| Crystal | Symmetry | System | Functional | Remark | Result | experiment |
|---|---|---|---|---|---|---|
| GeSi4O10 | F222 | neutral Si vacancy, 30-atom cell | HSE06 | - | calculated width of the largest electronic gap close to E$_F$ 5.761 eV; calculated energy gap between occupied and unoccupied states 5.761 eV | - |
| stannite Cu$_2$ZnSnS$_4$ | - | selenium dopant on a zinc site, site fraction 1/4 | HISS | - | calculated width of the largest electronic gap close to E$_F$ 1.909 eV; calculated energy gap between occupied and unoccupied states 1.909 eV | - |
| TiO$_2$-II | Pbcn | manganese dopant on a titanium site, site fraction 1/8 | HSE06 | - | calculated width of the largest electronic gap close to E$_F$ 2.993 eV; calculated energy gap between occupied and unoccupied states 2.993 eV; cell spin magnetic moment 3 Bohr magnetons; largest on-site spin moment 2.752 Bohr magnetons | TiO2 (Pbcn): optical gap = 3.18 eV (nanostructure, roughly, taken as an indirect gap, at an unstated temperature, by EELS and diffuse reflectance, on a nanocrystalline powder) |
| As3 Ga7 P4 | Cm | - | TPSSh | - | calculated width of the largest electronic gap close to E$_F$ 1.871 eV; calculated energy gap between occupied and unoccupied states 1.871 eV | - |
| Br6 La1 Rb1 Tl2 | R3 | selenium dopant on a bromine site (2-fold site), 16.7% Se substitution | SCAN+rVV10 | - | calculated width of the largest electronic gap close to E$_F$ 2.583 eV; calculated energy gap between occupied and unoccupied states 0.484 eV | - |
| Cr2 O8 Rb1 Sc1 | C2/m | neutral lithium interstitial, 36-site supercell | GW (G₀W₀@r2SCAN) | - | calculated width of the largest electronic gap close to E$_F$ 2.471 eV; calculated energy gap between occupied and unoccupied states 2.446 eV | - |
| Hf1 Pt2 S8 Sn1 | Cm | bismuth dopant on a tin site, site fraction 1/4 | HSE06+D3(BJ) | doubtful | calculated width of the largest electronic gap close to E$_F$ 0.640 eV | - |
| NiCN2 | Cmcm | neutral Ni vacancy, 32-atom cell | B3LYP | - | calculated width of the largest electronic gap close to E$_F$ 1.414 eV; calculated energy gap between occupied and unoccupied states 0.000 eV; largest on-site spin moment 1.577 Bohr magnetons | - |